PBEsol+D3(BJ) gives a nanosheet of InS (indium monosulfide) (+1.6% in-plane uniaxial strain perpendicular to the shortest lattice vector) (remark: doubtful) a hole mass (harmonic mean over directions) of 3.205 m_e.
GGA-PBE predicts that Zn2Hg2S3Se in Pmm2 (-0.8% uniaxial strain along [100]) (remark: doubtful: the gap is so narrow that the bands may be inverted) has a mean electron mass of 0.04 electron masses.
PBE+U gives Eu₂GeSe₄ in P2₁, No. 4 a largest spin moment on one atom of 6.740 μB. As measured, it has an ordered moment of 6.92 μB (for Eu, 2.2 K, saturation magnetisation at 5.5 T).
B3LYP gives ZrS₂ (zirconium disulfide) in P3̄m1, No. 164 (biaxial ε_∥ = -1%, (0001) plane) a calculated smallest direct gap of 2.651 eV.
GGA-PBE gives Li2TaNbO6 in R-3 (+4.5% biaxial strain in the (0001) plane) a calculated band gap of 2.7 eV.
r²SCAN gives ordered Nb₀.₅Ta₀.₅SSe in P3m1, No. 156 (biaxial ε_∥ = +3%, (0001) plane) a density of states within about 0.2 eV of the Fermi level of 0.843 states/eV per atom.
Stillinger-Weber (force field) gives 8H-zinc sulphide (biaxial ε_∥ = +1.6%, (0001) plane) a volume of 20 Å³ per atom. As measured, unstrained ZnS (8-layer polytype, P63mc) has a volume of 19.71 Å³/atom (diffraction).
GLLB-SC gives a nanosheet of SnSSe a calculated smallest direct gap of 2.220 eV.
HSE gives Sr3Ti2RuO9 in P4/mmm a calculated band gap of 0.0 eV.
PET-OMat-S (machine-learned potential) predicts that Ir₂RuPtSi₈ in Pmm2, No. 25 has a lowest optical phonon at the zone centre (negative if imaginary) of 59.48 cm⁻¹.
PBE+U gives GdAlB₄ in Cmmm, No. 65 a volume of 10 Å³ per atom.
GGA-PBEsol gives TiAl₃ (titanium trialuminide) in I4/mmm, No. 139 (using the VAl₃ cell parameters) (remark: without LO-TO splitting) a top optical phonon of 384 cm⁻¹.